Simulation summary

According to LDA, RhGe (Pnma) (+2.25% shear strain between [010] and [001]) has a density of states within about 0.2 eV of the Fermi level of 0.481 states/eV per atom.
At the r2SCAN level, Ag2CuPO4 (P1) (+1.6% uniaxial strain along [001]) shows a volume of 12.8 Å³ per atom.
At the PBEsol level, Co2Ag2Cu3 (R3m) (at 9 GPa) shows a lattice constant a of 2.585 Å, a lattice constant c of 44.04 Å, a density of 10.25 g/cm³, a mean distance to the nearest neighbour of 2.509 Å, a shortest distance from Co to its first shell of neighbours of 2.448 Å and a longest distance from Co to its first shell of neighbours of 2.665 Å.
According to HSE06, LuSiO (R-3m) (+3.38% shear strain between [11-20] and [1-100]) has an electron effective mass of 0.26 electron masses.
At the SevenNet-l3i5 (machine-learned potential) level, CuCo4NiGa2 (R-3m) shows a shear modulus (Hill average) of 41.48 GPa, a Young's modulus (Hill average) of 115.6 GPa, an elastic constant C11 of 314.6 GPa, an elastic constant C12 of 141.2 GPa, an elastic constant C13 of 92.38 GPa and an elastic constant C33 of 338.2 GPa.
According to rev-vdW-DF2, TaTi3Se6Te2 (P-6m2) has a density of states within about 0.4 eV of the Fermi level of 0.697 states/eV per atom.
According to HSE06, FrK2Ag3Sb2 (R-3m) has a calculated smallest direct gap of 1.736 eV.
At the MN15-L level, BiFeO3 (P4mm) (+2.4% uniaxial strain along [110]) shows a largest spin moment on one atom of 4.131 μB. Experimentally, unstrained BiFeO3 (rhombohedrally distorted perovskite, R3c) has an ordered moment of 4.11 μB (single crystal, for Fe).
According to HSE06, Cd3SnTe3S (Cm) (on the lattice of Pb3SnTe3S) has a calculated band gap of 0.91 eV.
According to r2SCAN+rVV10, TlNiRhCl6 (P-31m) has a calculated band gap of 0.50 eV.
According to BLYP, Y2ScBN4 (I-4m2) has a density of states within about 0.2 eV of the Fermi level of 0.045 states/eV per atom.
At the r2SCAN level, ScAgCu2F8 (I-4) (+3.6% biaxial strain in the (001) plane, other dimensions held) shows a magnetic moment of 0.17 μB per atom.
At the HSE06+D3(BJ) level, 1T-TiSe2 (+1.5% uniaxial strain along [1-100]) shows a density of states within about 0.2 eV of the Fermi level of 0.071 states/eV per atom.
According to r2SCAN, Mg2Sc2Li (I4/mmm) has a lattice constant a of 3.460 Å, a lattice constant c of 18.61 Å, a density of 2.169 g/cm³, a mean distance to the nearest neighbour of 3.005 Å, a shortest distance from Sc to its first shell of neighbours of 2.971 Å and a longest distance from Sc to its first shell of neighbours of 3.460 Å.
According to r2SCAN, Zn2LaBiO6 (R-3) (+1.8% shear strain between [11-20] and [1-100]) has an electron effective mass of 0.49 electron masses.
According to DD-PBE0, HgGaCl4 (P-1) (+2.4% uniaxial strain along [100]) has a calculated band gap of 5.10 eV.
At the r2SCAN level, Y3Ni2Zn3 (P-62m) shows a volume of 19.5 Å³ per atom.
At the MACE-MPA-0 (machine-learned potential) level, BaMg5Ni2 (Immm) shows a lowest optical phonon at the zone centre (negative if imaginary) of 69.74 cm⁻¹.
According to vdW-DF-cx, CaSnAs2O8 (C2/m) has an electron effective mass of 0.42 electron masses.
According to EAM (force field), MoPt4Ni3 (I4/mmm) (at 6 GPa) has a volume of 13.0 Å³ per atom.
At the HSE06 level, Cs2SnF2Br4 (C2/m) shows a formation energy of -1.88 eV per atom.
According to mTASK, HfTeSe4 (C2/m) has a calculated band gap of 1.23 eV.
According to PBEsol, Lu2Pd3ZnSi4 (P-4m2) has a formation energy of -0.79 eV per atom.
According to r2SCAN+rVV10, NbCuCo (P63/mmc) has a density of states within about 0.2 eV of the Fermi level of 0.671 states/eV per atom.